First-principles data

| formula | system | functional | result | lab value |
|---|---|---|---|---|
| alpha-quartz GeO2 | - | PBE | computed Eg (direct) 3.315 eV | band gap = 6.6 eV (hexagonal, quartz type) |
| brownmillerite Ba2In2O5 | uniaxial strain ∥ [001]: +1.5% | HSE06 | computed E_gap 2.1 eV | Ba2In2O5 (Ima2): optical gap = 2.94 eV (at an unstated temperature, by diffuse reflectance spectroscopy, on a polycrystal) |